Calculated properties

At the DFT-r2SCAN level, AcNb$_4$O$_6$ (space group No. 123) shows a formation energy of -2.68 eV/atom.

According to r2SCAN+rVV10, the (0001) surface plane of trigonal CsTa(PO4)2 (space group P-3) has an ionization energy of 6.00 eV.

According to DFT-r2SCAN, Li$_2$CaGeSe$_4$ (space group No. 121) has a shear modulus of 18 GPa and a Young's modulus of 47 GPa.

According to r2SCAN with spin-orbit coupling in second variation, gadolinium ditelluride (GdTe$_2$) (space group No. 129) has an orbital moment of the most magnetic atom in r2SCAN of 0.040 μB.

According to r2SCAN+rVV10, Sb$_3$Te$_2$Se(0001) (space group No. 164) has an ionization energy of 4.55 eV.

At the DFT-r2SCAN level, the (111) face of magnesium chromate (MgCrO$_4$) (space group No. 63) (nonmagnetic calculation) shows a surface energy of 0.68 J/m2.

At the DFT-HSE06 level, CaGe(BO$_3$)$_2$ (space group No. 148) shows a calculated least direct gap of 6.94 eV and a calculated band gap with spin-orbit coupling of 6.70 eV.

According to diffusion Monte Carlo on cohesion (with LDA's fixed nodes), CaAlSiO4F (space group C2/c) has a cohesive energy by diffusion Monte Carlo of 6.24 eV per atom.

According to DFT-r2SCAN, Be$_2$Ge$_2$AsP$_3$ (space group No. 5) has a density of 3.81 g/cm³, an energy above competing phases of 4 meV/atom and a cohesive energy of 3.86 eV/atom.

At the DFT-HSE06 level, Zn2SiO5 (space group Imm2) shows a calculated least direct gap of 4.51 eV.

According to DFT-r2SCAN, BeCdGe$_2$P$_4$ (space group No. 82) has a density of 4.08 g/cm³, an energy above competing phases of 44 meV/atom and a cohesive energy of 3.48 eV/atom.

According to DFT-r2SCAN, CaAg (space group No. 63) has a shear modulus of 15 GPa and a Young's modulus of 40 GPa.

According to DFT-HSE06, MnFeGaO$_4$ (space group No. 74) has a calculated band gap of 2.27 eV.

At the DFT-r2SCAN level, PbZnF$_6$ (space group No. 148) shows a net magnetic moment of 0.00 μB/atom.

When CaCuO2 (P4/mmm) is measured, the bulk modulus is 96 GPa. According to r2SCAN+U, CaCuO2 (space group Cmmm) has a bulk modulus of 127 GPa.

At the DFT-r2SCAN level, Pt$_{12}$Si$_5$ (space group No. 85) shows a net magnetic moment of 0.00 μB/atom.